Calculated properties

crystal & symmetry & system & functional & remark & result & lab value \\
\hline
(101)-oriented CuAl2-type NiZr2 surface & - & 10.2 Å thin film & PW91 & - & electron work function 2.93 eV & - \\
cadmium mercury telluride CdHg2Te3 & P3m1 & (11-20) face, 6.9 Å thin film & r²SCAN & - & surface formation energy 0.21 J/m^2 & - \\
(010)-oriented B27 TiSi surface & - & 7.2 Å thin film & PBEsol & - & surface formation energy 2.17 J/m^2 & - \\
titanium molybdenum ruthenium nitride TiMo2RuN2 & Imm2 & (100) face, 6.3 Å thin film & PBEsol & - & electron work function 4.13 eV & - \\
ZrTiS4 & P-3m1 & neutral S vacancy (next to 3 Zr), 24-atom cell & PBE+rVV10L & doubtful: the moment doesn't fit the electron count, so bands are partly filled on this k-mesh & computed energy separation between the highest filled and lowest empty states 0.000 eV & - \\
WSeS & C2/m & 2D form, 3 layers thick & LDA & - & computed minimum direct band gap 1.380 eV & WSeS (alloy, P63/mmc): optical gap 1.77 eV (1 layer, micro-photoluminescence peak) \\
TiO2-II & Pbcn & neutral missing titanium atom (v_Ti), O-rich case, periodic cell with 24 atoms & SevenNet-l3i5 (machine-learned potential) & - & energy of formation 5.58 eV & - \\
W2GeSi3 & Cmmm & Nb substituting for W (next to 10 Si), 1 in 8 & PBEsol & - & unit cell dimension a 6.467 angstrom; unit cell dimension b 15.89 angstrom; unit cell dimension c 3.238 angstrom; mean dopant–neighbour distance over the 10 closest atoms 2.629 angstrom; volume change per atom 0.897 % & - \\
barium strontium fluoride BaSrF4 & R-3m & (11-20) face, 8.6 Å thin film & PBEsol & - & ionisation energy 6.49 eV & - \\
hexagonal V5Si3 & - & neutral carbon at an interstitial site (C_i), V-rich case, periodic cell with 32 atoms & PET-OMat-S (machine-learned potential) & - & energy of formation -2.39 eV & - \\
Ga2YInAl2N6 & Cm & - & r²SCAN & - & computed bandgap 2.14 eV & - \\
Ru2PtNi2Al5 intermetallic & P4/mmm & (110) face, 4.3 Å thin film & PBEsol & - & electron work function 4.85 eV & - \\